YAgTe<sub>2</sub> (yttrium silver telluride) in P-42<sub>1</sub>m, uniaxial strain ε = -2% along [110] | PBEsol | computed minimum direct band gap: 0.783 eV
GaAl3N4 in C2/m, +2% biaxial strain in the (001) plane | AM05 | computed minimum direct band gap: 2.596 eV; vs measured: GaAl3N4 (alloy, P63mc): band gap 5.2 eV (film, doped, 295 K, photoluminescence)
MgTe in F-43m | HSEsol | computed minimum direct band gap: 2.995 eV; vs measured: band gap 3.5 eV (quoted in the Experimental column of Table 1)
CsTlBr<sub>3</sub> (cesium thallium bromide) in Fm-3m | GLLB-SC | computed minimum direct band gap: 1.391 eV
Si<sub>3</sub>CO<sub>8</sub> in Cmmm | HSE06@PBE | computed minimum direct band gap: 4.138 eV
ordered Ge<sub>0.5</sub>Si<sub>0.5</sub>O<sub>2</sub> in F-43m | SCAN | computed minimum direct band gap: 4.892 eV
CuAu-ordered Ga2PAs in P-4m2, -3% biaxial strain in the (001) plane | HSE06@PBE | computed minimum direct band gap: 2.082 eV; vs measured: GaP0.5As0.5 (alloy, F-43m): smallest direct gap 2.04 eV (polycrystal, 1e+17 carriers per cm³, 300 K, electroreflectance)
InS (indium(II) sulfide) in C2/m | HSE06@PBE | computed minimum direct band gap: 2.110 eV; vs measured: InS (orthorhombic, Pnnm): smallest direct gap 2.58 eV (single crystal, 10 K, optical absorption)
PbF<sub>2</sub> (plumbous fluoride) in Fm-3m | GW (G0W0@PBE) | computed minimum direct band gap: 6.605 eV; vs measured: band gap 5.0 eV (CaF2 type, approximate)
K<sub>2</sub>Te (dipotassium telluride) in Fm-3m | HSE06 | computed minimum direct band gap: 2.854 eV
Al<sub>7</sub>Te<sub>10</sub> (aluminum telluride) in R32, +1% (10-10) biaxial strain, out-of-plane dimension fixed | GLLB-SC | computed minimum direct band gap: 2.810 eV
Cs<sub>4</sub>TiGeCl<sub>12</sub> in R-3m, external pressure of 2 GPa | HSE03 | computed minimum direct band gap: 3.301 eV
Bi2S3 in R-3m, -2% uniaxial strain along [11-20] | r2SCAN+D3(BJ) | computed minimum direct band gap: 0.841 eV; vs measured: Bi2S3 (Pnma): smallest direct gap 1.7 eV (electrodeposited film)
BAlAs2 in P3m1 | PBE | computed minimum direct band gap: 0.268 eV
ScInO<sub>3</sub> (scandium indium oxide) in P6<sub>3</sub>/mmc | HSE06 | computed minimum direct band gap: 3.941 eV
Zn<sub>7</sub>S<sub>6</sub>Se in Imm2 | HSE06 | computed minimum direct band gap: 3.010 eV